We ran PBEsol on La₂FeAlO₆ (lanthanum iron aluminum oxide) in R-3 (-1.5% strain applied along the [0001] axis) and found that its electronic density of states near the Fermi level (within about 0.2 eV) is 0.825 states/eV per atom, its spin polarization P close to the Fermi level is -33.98 % and its axial stress under uniaxial loading (tensile positive) is -1.235 GPa.
When Si₃C in R3m (-1.5% strain applied along the [1-100] axis) is calculated with PBE, the average Poisson strain is 0.245 %.
We ran AM05 on the Ru-Cu-Al compound RuCu₄Al₁₀ in R-3m and found that its electronic density of states near the Fermi level (within about 0.4 eV) is 0.340 states/eV per atom.
We ran PBE on a two-dimensional crystal of lead iodide (+1% in-plane biaxial strain) (remark: without LO-TO splitting) and found that its highest phonon wavenumber at q = 0 (without LO–TO splitting) is 112 cm⁻¹.
We ran MACE-MPA-0 (machine-learned potential) on Mg₂SSe in R-3m and found that its lowest optical-branch frequency at the BZ center (negative for an imaginary mode) is 118.7 cm⁻¹.
We ran PBEsol on rock-salt lead telluride and found that its compression modulus is 45 GPa. As measured, it has a bulk modulus of 41 GPa (rock-salt).
When scandium aluminate in Cm (+1.5% equibiaxial strain in (100)) is calculated with PBEsol, the average volume per atom is 11 A^3/atom. Measurements on unstrained ScAlO3 (Pnma) find a volume of 9.30 Å³/atom (283 K, diffraction).
We ran MACE-MPA-0+D3(BJ) (machine-learned potential) on InGaSSe in P3m1 (+2.4% biaxial strain in the (0001) plane) and found that its E_strain is 9.266 meV atom⁻¹ and its mean in-plane stress σ_∥ (positive = tensile) is 2.299 GPa.
We ran PBEsol on HZO in P4/mmm (remark: doubtful) and found that its directionally averaged hole effective mass (harmonic mean) is 0.781 m₀.
When Pb₂TiSnO₆ (lead titanium tin oxide) in P4/mmm is calculated with mBJ (remark: doubtful), the directionally averaged hole effective mass (harmonic mean) is 0.595 m₀.
We ran PBEsol on the Pd-Ni compound PdNi₂ in C2/c and found that its shortest center-to-vertex distance in the Ni coordination polyhedron is 2.501 angstrom and its maximum distance from Ni to its first-shell neighbors is 2.643 angstrom.
We ran PBEsol on PZT 50/50 in P4/mmm (starting symmetry: Pmmm) and found that its energy relative to the P4/mmm phase is 0.00 meV atom⁻¹.
We ran PET-OMat-S (machine-learned potential) on In2NiAg in F-43m (remark: doubtful: the cell is unstable against strain in DFT) and found that its elastic stiffness constant C11 is 43.09 GPa, its elastic stiffness constant C12 is 88.66 GPa and its elastic stiffness constant C44 is 3.50 GPa.
We ran PET-OMat-S (machine-learned potential) on Cd₃HgZn₂S₆ (cadmium mercury zinc sulfide) in Cm and found that its lowest optical-branch frequency at the BZ center (negative for an imaginary mode) is 28.19 cm⁻¹.
When half-Heusler BiNiY (+3% equibiaxial strain in (001)) is calculated with PBEsol, the average volume per atom is 23 A^3/atom.
When gamma-CuTi (under biaxial strain of +1.5% in the (110) plane, other dimensions fixed) is calculated with PBEsol, the calculated energy gap is 0.0 eV.
We ran PET-MAD-S 1.6 (machine-learned potential) on Ti₂CN in R-3m (+1.6% strain applied along the [0001] axis) and found that its E_strain is 2.898 meV atom⁻¹ and its axial stress under uniaxial loading (tensile positive) is 5.953 GPa.
We ran LAK on TaNb2N3 in C2/m (at 10 GPa) and found that its calculated energy gap is 0.0 eV.
We ran r2SCAN+D3(BJ) on 2H-aluminum phosphide (at 0.5 GPa) and found that its static dielectric constant κ is 9. Experimentally, AlP (F-43m) at ambient pressure has a static permittivity of 9.8 (300 K).
We ran GFN1-xTB (tight binding) on CuPt7 in Fm-3m (-1% uniaxial strain along [110]) and found that its E_strain is 0.112 meV atom⁻¹ and its axial stress under uniaxial loading (tensile positive) is -0.393 GPa.
We ran PBEsol on Al₃As₂Sb in Imm2 (+0.8% strain applied along the [100] axis) and found that its a is 4.167 angstrom, its unit-cell parameter b is 12.39 angstrom, its c is 5.811 angstrom, its theoretical density is 3.903 g/cm^3, its nearest-neighbor distance averaged over all atoms is 2.493 angstrom and its shortest center-to-vertex distance in the Sb coordination polyhedron is 2.632 angstrom.
We ran MACE-MPA-0 (machine-learned potential) on the Ag-Co-Sn compound Ag₂CoSn in Pm and found that its lowest optical-branch frequency at the BZ center (negative for an imaginary mode) is 55.55 cm⁻¹.
We ran PBEsol on Sr₂SnTiO₆ (strontium tin titanium oxide) in I4/m and found that its ΔE_f is -2.8 eV/atom.
When FeTeS in Pmn2₁ is calculated with r2SCAN, the calculated energy gap is 0.7 eV.